How well do first-principles methods describe alpha-K2ZnBr4?

### Volume
| source | value | notes |
|---|---|---|
| experiment | 33.26 Å³/atom | 291 K, diffraction |
| GGA-PBE | 35.9 Å³/atom | calculated |
| r2SCAN+rVV10 | 31.96 Å³/atom | calculated |
| r2SCAN meta-GGA | 33.56 Å³/atom | calculated |